With HSE06, we obtain for ScTbO3 [Pnma, No. 62] (structure from r2SCAN relaxation) (remark: 4f levels left out) a calculated band gap of 6.34 eV. In the lab, ScTbO3 (Pnma) shows a band gap of 5.61 eV (film, ellipsometry).

Calculations on RbYTe2O6 [Pnma, No. 62] with PBE0 yield a calculated band gap of 5.19 eV.

With DD-r²SCANH, we obtain for orthorhombic SiP (structure from r2SCAN with the rVV10 vdW correction) a calculated band gap of 2.01 eV. When it is measured, the band gap is 1.71 eV.

Calculations on SnCu2Tl2S4 [Ibam, No. 72] (structure from r2SCAN relaxation) with B3LYP yield a calculated band gap of 1.44 eV. Measurements on SnCu2Tl2S4 (Ibam) find a band gap of 1.4 eV (powder).